Calculated properties

At the DFT-PBEsol level, cubic barium bismuthate (Fm-3m) shows a volume per atom of 17 Å^3/atom. Experiment gives BaBiO3 (Fm-3m) a volume of 16.90 Å³/atom (diffraction).